crystal & symmetry & system & theory & volume [Å³/atom] & measured \\
\hline
NbTi$_{3}$Si$_{2}$Ge$_{2}$ & Pmm2 & - & DFT-PBE & 16 & - \\
In4GaAs3N8 & P3m1 & - & DFT-PBEsol & 15 & - \\
Pd$_{3}$Ni$_{3}$GeSi$_{2}$ & P$\bar{6}$ & - & DFT-PBEsol & 13 & - \\
ordered IrAuGa$_{1.5}$Al$_{1.5}$ & Pm & -0.8% uniaxial strain along [001] & PET-MAD-S 1.6 (machine-learned potential) & 16 & - \\
Cr3Mn7Al16 & R3m & - & DFT-PBE & 14 & - \\
HgZnGaSb2 & P2/m & at 2 GPa & MACE-MPA-0 (machine-learned potential) & 26 & - \\
magnesium sulphide & R3m & - & PET-OMAD-S (machine-learned potential) & 23 & MgS (Fm-3m): volume 17.61 Å³/atom (diffraction) \\
ordered RbCuCl$_{1.5}$Br$_{1.5}$ & Cm & - & DFT-PBEsol & 26 & - \\